{"compound": "Ba9In4N", "space_group": "I4/m", "method": "r2SCAN", "ωp [eV]": 1.41, "Fermi velocity vF (rms) [×10⁵ m/s]": 2.03, "ρ0 × λ [×10⁻¹⁶ Ω m²]": 57.0, "smallest intraband plasma frequency [eV]": 1.39, "largest intraband plasma frequency [eV]": 1.46, "figure of merit ρλ along the optimal transport axis [×10⁻¹⁶ Ω m²]": 48.0}
{"compound": "Y3Ni3Ga8", "space_group": "Cm", "method": "r2SCAN", "ωp [eV]": 3.49, "Fermi velocity vF (rms) [×10⁵ m/s]": 4.27, "ρ0 × λ [×10⁻¹⁶ Ω m²]": 18.1, "smallest intraband plasma frequency [eV]": 2.44, "largest intraband plasma frequency [eV]": 4.55, "figure of merit ρλ along the optimal transport axis [×10⁻¹⁶ Ω m²]": 11.0}
{"compound": "Ba4CuAg3", "space_group": "Pmm2", "method": "r2SCAN", "ωp [eV]": 3.54, "Fermi velocity vF (rms) [×10⁵ m/s]": 4.75, "ρ0 × λ [×10⁻¹⁶ Ω m²]": 19.8, "smallest intraband plasma frequency [eV]": 2.67, "largest intraband plasma frequency [eV]": 4.25, "figure of merit ρλ along the optimal transport axis [×10⁻¹⁶ Ω m²]": 14.2}
{"compound": "SrAu", "space_group": "Pnma", "method": "r2SCAN", "ωp [eV]": 3.53, "Fermi velocity vF (rms) [×10⁵ m/s]": 5.34, "ρ0 × λ [×10⁻¹⁶ Ω m²]": 22.4, "smallest intraband plasma frequency [eV]": 3.07, "largest intraband plasma frequency [eV]": 3.88, "figure of merit ρλ along the optimal transport axis [×10⁻¹⁶ Ω m²]": 18.5}
{"compound": "SrCa3Zn8", "space_group": "R3m", "method": "r2SCAN", "ωp [eV]": 5.39, "Fermi velocity vF (rms) [×10⁵ m/s]": 6.63, "ρ0 × λ [×10⁻¹⁶ Ω m²]": 12.0, "smallest intraband plasma frequency [eV]": 5.37, "largest intraband plasma frequency [eV]": 5.40, "figure of merit ρλ along the optimal transport axis [×10⁻¹⁶ Ω m²]": 11.9}
{"compound": "Ti3Co4Cu", "space_group": "R-3m", "method": "r2SCAN", "ωp [eV]": 3.13, "Fermi velocity vF (rms) [×10⁵ m/s]": 3.36, "ρ0 × λ [×10⁻¹⁶ Ω m²]": 18.1, "smallest intraband plasma frequency [eV]": 3.04, "largest intraband plasma frequency [eV]": 3.17, "figure of merit ρλ along the optimal transport axis [×10⁻¹⁶ Ω m²]": 17.9}
{"compound": "GaCr3VSe8", "space_group": "R3m", "method": "r2SCAN", "ωp [eV]": 0.55, "Fermi velocity vF (rms) [×10⁵ m/s]": 0.97, "ρ0 × λ [×10⁻¹⁶ Ω m²]": 179, "smallest intraband plasma frequency [eV]": 0.53, "largest intraband plasma frequency [eV]": 0.58, "figure of merit ρλ along the optimal transport axis [×10⁻¹⁶ Ω m²]": 150}
{"compound": "Ca5Pd", "space_group": "Pmma", "method": "r2SCAN", "ωp [eV]": 2.70, "Fermi velocity vF (rms) [×10⁵ m/s]": 3.54, "ρ0 × λ [×10⁻¹⁶ Ω m²]": 25.8, "smallest intraband plasma frequency [eV]": 2.64, "largest intraband plasma frequency [eV]": 2.76, "figure of merit ρλ along the optimal transport axis [×10⁻¹⁶ Ω m²]": 25.0}
{"compound": "LaAuSn2", "space_group": "P21/m", "method": "r2SCAN", "ωp [eV]": 2.44, "Fermi velocity vF (rms) [×10⁵ m/s]": 5.62, "ρ0 × λ [×10⁻¹⁶ Ω m²]": 53.7, "smallest intraband plasma frequency [eV]": 1.32, "largest intraband plasma frequency [eV]": 3.40, "figure of merit ρλ along the optimal transport axis [×10⁻¹⁶ Ω m²]": 31.0}
{"compound": "Ti4Nb2Bi", "space_group": "C2", "method": "r2SCAN", "ωp [eV]": 1.53, "Fermi velocity vF (rms) [×10⁵ m/s]": 1.30, "ρ0 × λ [×10⁻¹⁶ Ω m²]": 30.1, "smallest intraband plasma frequency [eV]": 1.37, "largest intraband plasma frequency [eV]": 1.72, "figure of merit ρλ along the optimal transport axis [×10⁻¹⁶ Ω m²]": 24.7}
{"compound": "NiBiAs", "space_group": "P21/c", "method": "r2SCAN", "ωp [eV]": 4.12, "Fermi velocity vF (rms) [×10⁵ m/s]": 5.52, "ρ0 × λ [×10⁻¹⁶ Ω m²]": 16.9, "smallest intraband plasma frequency [eV]": 3.93, "largest intraband plasma frequency [eV]": 4.29, "figure of merit ρλ along the optimal transport axis [×10⁻¹⁶ Ω m²]": 16.0}
{"compound": "Ba3Ir4Ge16", "space_group": "I4/mmm", "method": "r2SCAN", "ωp [eV]": 2.75, "Fermi velocity vF (rms) [×10⁵ m/s]": 3.51, "ρ0 × λ [×10⁻¹⁶ Ω m²]": 24.9, "smallest intraband plasma frequency [eV]": 2.44, "largest intraband plasma frequency [eV]": 2.89, "figure of merit ρλ along the optimal transport axis [×10⁻¹⁶ Ω m²]": 22.4}
{"compound": "2H-niobium diselenide", "method": "r2SCAN+rVV10", "ωp [eV]": 1.53, "Fermi velocity vF (rms) [×10⁵ m/s]": 2.73, "ρ0 × λ [×10⁻¹⁶ Ω m²]": 64.3, "smallest intraband plasma frequency [eV]": 1.33, "largest intraband plasma frequency [eV]": 1.62, "figure of merit ρλ along the optimal transport axis [×10⁻¹⁶ Ω m²]": 57.7, "experiment": "plasma energy = 2.71 eV (in the basal plane, from the integrated optical conductivity, on a single crystal)"}
{"compound": "Y3Sc2Mg3", "space_group": "Immm", "method": "r2SCAN", "ωp [eV]": 2.01, "Fermi velocity vF (rms) [×10⁵ m/s]": 1.93, "ρ0 × λ [×10⁻¹⁶ Ω m²]": 26.1, "smallest intraband plasma frequency [eV]": 1.65, "largest intraband plasma frequency [eV]": 2.28, "figure of merit ρλ along the optimal transport axis [×10⁻¹⁶ Ω m²]": 21.6}
{"compound": "Y4As2PTe", "space_group": "P2/m", "method": "r2SCAN+rVV10", "ωp [eV]": 3.83, "Fermi velocity vF (rms) [×10⁵ m/s]": 8.08, "ρ0 × λ [×10⁻¹⁶ Ω m²]": 27.2, "smallest intraband plasma frequency [eV]": 3.71, "largest intraband plasma frequency [eV]": 3.99, "figure of merit ρλ along the optimal transport axis [×10⁻¹⁶ Ω m²]": 25.6}
{"compound": "Ca3Ni6PtB2", "space_group": "R-3m", "method": "r2SCAN", "ωp [eV]": 2.18, "Fermi velocity vF (rms) [×10⁵ m/s]": 3.71, "ρ0 × λ [×10⁻¹⁶ Ω m²]": 41.5, "smallest intraband plasma frequency [eV]": 1.81, "largest intraband plasma frequency [eV]": 2.78, "figure of merit ρλ along the optimal transport axis [×10⁻¹⁶ Ω m²]": 27.6}
{"compound": "Ni7Pt5", "space_group": "P1", "method": "r2SCAN", "ωp [eV]": 4.50, "Fermi velocity vF (rms) [×10⁵ m/s]": 3.61, "ρ0 × λ [×10⁻¹⁶ Ω m²]": 11.1, "smallest intraband plasma frequency [eV]": 4.25, "largest intraband plasma frequency [eV]": 4.87, "figure of merit ρλ along the optimal transport axis [×10⁻¹⁶ Ω m²]": 9.34}
{"compound": "Ni7GaP2", "space_group": "I4/mmm", "method": "r2SCAN", "ωp [eV]": 4.02, "Fermi velocity vF (rms) [×10⁵ m/s]": 3.72, "ρ0 × λ [×10⁻¹⁶ Ω m²]": 13.7, "smallest intraband plasma frequency [eV]": 3.73, "largest intraband plasma frequency [eV]": 4.16, "figure of merit ρλ along the optimal transport axis [×10⁻¹⁶ Ω m²]": 12.3}
{"compound": "Ca2Cu15Al2", "space_group": "R-3m", "method": "r2SCAN", "ωp [eV]": 5.20, "Fermi velocity vF (rms) [×10⁵ m/s]": 6.18, "ρ0 × λ [×10⁻¹⁶ Ω m²]": 11.8, "smallest intraband plasma frequency [eV]": 5.02, "largest intraband plasma frequency [eV]": 5.29, "figure of merit ρλ along the optimal transport axis [×10⁻¹⁶ Ω m²]": 11.3}
{"compound": "Sc2Ga2Al3", "space_group": "C2/m", "method": "r2SCAN", "ωp [eV]": 4.15, "Fermi velocity vF (rms) [×10⁵ m/s]": 5.12, "ρ0 × λ [×10⁻¹⁶ Ω m²]": 15.5, "smallest intraband plasma frequency [eV]": 3.45, "largest intraband plasma frequency [eV]": 4.55, "figure of merit ρλ along the optimal transport axis [×10⁻¹⁶ Ω m²]": 12.9}
{"compound": "Y2Pd9Ag", "space_group": "P4/mmm", "method": "r2SCAN", "ωp [eV]": 3.65, "Fermi velocity vF (rms) [×10⁵ m/s]": 3.22, "ρ0 × λ [×10⁻¹⁶ Ω m²]": 15.0, "smallest intraband plasma frequency [eV]": 3.11, "largest intraband plasma frequency [eV]": 3.90, "figure of merit ρλ along the optimal transport axis [×10⁻¹⁶ Ω m²]": 14.1}
{"compound": "Y2Ir3CuGe4", "space_group": "P-4m2", "method": "r2SCAN", "ωp [eV]": 4.23, "Fermi velocity vF (rms) [×10⁵ m/s]": 5.33, "ρ0 × λ [×10⁻¹⁶ Ω m²]": 15.5, "smallest intraband plasma frequency [eV]": 2.29, "largest intraband plasma frequency [eV]": 4.92, "figure of merit ρλ along the optimal transport axis [×10⁻¹⁶ Ω m²]": 11.5}
{"compound": "TaNi15Cu4", "space_group": "P4/mmm", "method": "r2SCAN", "ωp [eV]": 3.21, "Fermi velocity vF (rms) [×10⁵ m/s]": 2.47, "ρ0 × λ [×10⁻¹⁶ Ω m²]": 14.8, "smallest intraband plasma frequency [eV]": 2.39, "largest intraband plasma frequency [eV]": 3.55, "figure of merit ρλ along the optimal transport axis [×10⁻¹⁶ Ω m²]": 12.5}
{"compound": "Y3Rh4Ge4", "space_group": "Immm", "method": "r2SCAN", "ωp [eV]": 3.16, "Fermi velocity vF (rms) [×10⁵ m/s]": 4.02, "ρ0 × λ [×10⁻¹⁶ Ω m²]": 20.6, "smallest intraband plasma frequency [eV]": 2.21, "largest intraband plasma frequency [eV]": 3.69, "figure of merit ρλ along the optimal transport axis [×10⁻¹⁶ Ω m²]": 14.9}